Calculated properties

crystal & symmetry & system & theory & remark & result & lab value \\
\hline
Cu2ZnGeS2Se2 & Fmm2 & neutral interstitial Ar atom, 40-atom cell & LDA & - & calculated widest DOS gap near the Fermi level EF 0.209 eV; calculated energy gap between occupied and unoccupied states 0.209 eV & Cu2ZnGeS2Se2 (alloy, I-4): band gap 1.69 eV (film, external quantum efficiency edge) \\
NaLaTi2O6 (sodium lanthanum titanate) & R3 & neutral Ti-on-La antisite defect, 40-atom cell & HSE06 & - & calculated widest DOS gap near the Fermi level EF 2.069 eV; calculated energy gap between occupied and unoccupied states 1.908 eV; total spin magnetic moment of the cell 1 μ_B; max. atomic spin moment ms 0.648 μ_B & - \\
Zn6S5Se & C2 & neutral Se self-interstitial, 36-atom cell & TASK & - & calculated widest DOS gap near the Fermi level EF 2.955 eV; calculated energy gap between occupied and unoccupied states 2.955 eV & - \\
CsNiF3 (cesium nickel fluoride) & R3m & Mn incorporated on the Ni sublattice (site 1 of 2), 1 in 6 & HSE06 & - & calculated widest DOS gap near the Fermi level EF 4.705 eV; calculated energy gap between occupied and unoccupied states 4.705 eV; total spin magnetic moment of the cell 7 μ_B; max. atomic spin moment ms 4.432 μ_B & - \\
HfZr2TiS8 & Cm & neutral Hf-on-Zr antisite (site 2 of 2), 24-atom cell & HSE06+D3(BJ) & - & calculated widest DOS gap near the Fermi level EF 1.282 eV; calculated energy gap between occupied and unoccupied states 1.282 eV & - \\
ordered W0.5Mo0.5S0.5Se1.5 & P2/m & As incorporated on the Se sublattice (site 3 of 3), 1 in 12 & HSE06+D3(BJ) & - & calculated widest DOS gap near the Fermi level EF 0.774 eV; calculated energy gap between occupied and unoccupied states 0.000 eV & - \\
two-layer pseudowollastonite (calcium metasilicate) & C2/c & Zn incorporated on the Si sublattice (site 2 of 2), 1 in 6 & DD-r²SCANH & doubtful & calculated widest DOS gap near the Fermi level EF 5.448 eV & - \\
ilmenite-type ZnSnO3 & R-3 & Fe substituting for Zn, 1 in 8 & HSE06 & doubtful & calculated widest DOS gap near the Fermi level EF 1.721 eV & undoped ZnSnO3 (R-3): optical gap 3.7 eV (at an unstated temperature, by optical absorption) \\
Na3InCl6 & R-3 & neutral Na self-interstitial, 30-atom cell & DD-RSH-CAM & - & calculated widest DOS gap near the Fermi level EF 3.605 eV; calculated energy gap between occupied and unoccupied states 2.573 eV; total spin magnetic moment of the cell 1 μ_B; max. atomic spin moment ms 0.509 μ_B & - \\
BaMnS2O8 & R-3 & neutral interstitial Cu atom, 36-atom cell & HSE06 & - & calculated widest DOS gap near the Fermi level EF 2.934 eV; calculated energy gap between occupied and unoccupied states 1.605 eV; total spin magnetic moment of the cell 14 μ_B; max. atomic spin moment ms 4.460 μ_B & - \\
Be3Zn4Te7 & R3m & - & TASK & - & calculated widest DOS gap near the Fermi level EF 2.937 eV; calculated energy gap between occupied and unoccupied states 2.937 eV & - \\
Ca2AsH & Cmcm & neutral H vacancy, 32-atom cell & r²SCAN+D3(BJ) & - & calculated widest DOS gap near the Fermi level EF 0.518 eV; calculated energy gap between occupied and unoccupied states 0.518 eV & - \\
α-FeSO4 & Cmcm & - & HISS & - & calculated widest DOS gap near the Fermi level EF 5.434 eV; calculated energy gap between occupied and unoccupied states 5.434 eV; max. atomic spin moment ms 3.598 μ_B & ordered moment 4.1 μB (CrVO4 type, for Fe) \\
pyrite-type RuS2 & Pa-3 & - & HSE06 & - & calculated widest DOS gap near the Fermi level EF 1.810 eV; calculated energy gap between occupied and unoccupied states 1.810 eV & band gap 1.3 eV (single crystal, optical) \\
ecandrewsite (zinc metatitanate) & - & vanadium incorporated on the Zn sublattice, 1 in 14 & DD-r²SCANH & - & calculated widest DOS gap near the Fermi level EF 2.960 eV; calculated energy gap between occupied and unoccupied states 2.070 eV; total spin magnetic moment of the cell 3 μ_B; max. atomic spin moment ms 2.264 μ_B & undoped ZnTiO3 (R-3): band gap 3.1 eV \\
monoclinic silver carbonate & - & Ir incorporated on the Ag sublattice, 1 in 12 & optB88-vdW & - & calculated widest DOS gap near the Fermi level EF 0.226 eV; calculated energy gap between occupied and unoccupied states 0.226 eV & undoped Ag2CO3 (monoclinic, P21/m): band gap 2.5 eV \\
Rb2ThPbS4 & P2/m & Br incorporated on the S sublattice (next to 1 Pb, 3 Rb and 2 Th), 25% Br & HSE06 & doubtful: the cells may differ in a second way, such as a distortion that only some of them made, so their differences needn't come from the stated change & calculated widest DOS gap near the Fermi level EF 1.789 eV; calculated energy gap between occupied and unoccupied states 0.000 eV & - \\
ordered W0.25Mo0.75S1.5Te0.5 & Pm & neutral Te monovacancy (next to 3 Mo), 24-atom cell & DSH & - & calculated widest DOS gap near the Fermi level EF 0.578 eV; calculated energy gap between occupied and unoccupied states 0.578 eV & - \\
ordered In0.5Ga0.5Se0.75Te0.25 & - & neutral Se monovacancy (site 2 of 3) in a sheet, 32-atom cell & HSE06 & - & calculated widest DOS gap near the Fermi level EF 1.539 eV; calculated energy gap between occupied and unoccupied states 1.539 eV & - \\
SrRuOsO6 & P312 & S incorporated on the O sublattice, 5.56% S & r2SCAN & doubtful & calculated widest DOS gap near the Fermi level EF 0.275 eV; calculated energy gap between occupied and unoccupied states 0.275 eV & - \\
Sr3SeF3 & R-3 & - & r2SCAN & - & calculated widest DOS gap near the Fermi level EF 2.188 eV; calculated energy gap between occupied and unoccupied states 0.946 eV & - \\
hexagonal gallium(III) sulfide & - & Ti incorporated on the Ga sublattice (site 1 of 2), 1 in 12 & PBEsol0 & - & calculated widest DOS gap near the Fermi level EF 2.971 eV; calculated energy gap between occupied and unoccupied states 2.971 eV; total spin magnetic moment of the cell 1 μ_B; max. atomic spin moment ms 0.827 μ_B & undoped Ga2S3 (Cc): band gap 3.2 eV \\
ordered Sn0.125Ge0.75Si0.125 & I-4 & Ga incorporated on the Ge sublattice (site 3 of 3), 1 in 24 & LAK & - & calculated widest DOS gap near the Fermi level EF 0.530 eV; calculated energy gap between occupied and unoccupied states 0.000 eV & - \\
LaScB2O6 & R-3 & Hf substituting for Sc, 1 in 4 & PBEsol & - & calculated widest DOS gap near the Fermi level EF 4.662 eV; calculated energy gap between occupied and unoccupied states 0.000 eV & - \\
PbCd3SSe3 & Pmm2 & Cu substituting for Pb, 1 in 4 & HSE06 & - & calculated widest DOS gap near the Fermi level EF 1.267 eV; calculated energy gap between occupied and unoccupied states 0.000 eV & - \\
ordered In0.75Al0.25P0.75As0.25 & Cm & neutral In monovacancy (site 2 of 2), 32-atom cell & HSE06 & doubtful: the cell, or its vacuum, may be too small for this result & calculated widest DOS gap near the Fermi level EF 1.707 eV & - \\
Cs2PdSeTe & Imm2 & - & HSE06 & - & calculated widest DOS gap near the Fermi level EF 1.657 eV; calculated energy gap between occupied and unoccupied states 1.657 eV & - \\
Na3POS3 (sodium trithiophosphate) & Cmc21 & neutral interstitial H atom, 32-atom cell & GW (G0W0 from r²SCAN) & doubtful & calculated widest DOS gap near the Fermi level EF 2.284 eV & - \\
Sr2AsCl & R-3m & neutral As-on-Cl antisite defect, 28-atom cell & HSE06 & - & calculated widest DOS gap near the Fermi level EF 1.327 eV; calculated energy gap between occupied and unoccupied states 0.000 eV; total spin magnetic moment of the cell 2 μ_B; max. atomic spin moment ms 0.555 μ_B & - \\
Ca4IrO6 & R-3c & Zr incorporated on the Ca sublattice (6-fold site), 1 in 16 & PBEsol & - & calculated widest DOS gap near the Fermi level EF 2.317 eV; calculated energy gap between occupied and unoccupied states 0.000 eV & - \\
AgBC4N4 & P-43m & - & PBE0 & - & calculated widest DOS gap near the Fermi level EF 6.913 eV; calculated energy gap between occupied and unoccupied states 6.913 eV & - \\
Sc2InAlN4 & P4/mmm & neutral Sc-on-Al antisite, 32-atom cell & HSE06 & - & calculated widest DOS gap near the Fermi level EF 1.883 eV; calculated energy gap between occupied and unoccupied states 1.883 eV & - \\